Simulation summary

AlZn2SbSO5 (space group P1, No. 1)
functional: HSE06 hybrid DFT
computed smallest direct gap: 2.407 eV

Rb2Li2ThO4 (space group C2/m, No. 12), biaxially strained by +0.75% in the (010) plane
functional: r2SCAN meta-GGA
computed smallest direct gap: 4.277 eV

MgZn4S4Se (space group R3m, No. 160), in the unit cell of CdZn4S4Se
functional: TASK
computed smallest direct gap: 3.392 eV

GaBP2 (space group P3m1), +3% biaxial strain in the (0001) plane
functional: r2SCAN meta-GGA
computed smallest direct gap: 0.543 eV

AlPGeS (space group P3m1, No. 156), in the unit cell of AlPSiS
functional: HSE06+D3
computed smallest direct gap: 2.846 eV

KCuTe (space group P-6m2, No. 187)
functional: evGW0@r²SCAN
computed smallest direct gap: 1.581 eV

SrNbNO2 (space group P4mm, No. 99), +3% [100]/[001] shear strain
functional: DFT (PBEsol)
computed smallest direct gap: 1.393 eV
experimental value: unstrained SrNbNO2 (perovskite, I4/mcm): band gap = 1.8 eV (powder, UV-vis diffuse reflectance spectroscopy)

KNaMg2Bi2 (space group P4mm, No. 99)
functional: AM05
computed smallest direct gap: 0.200 eV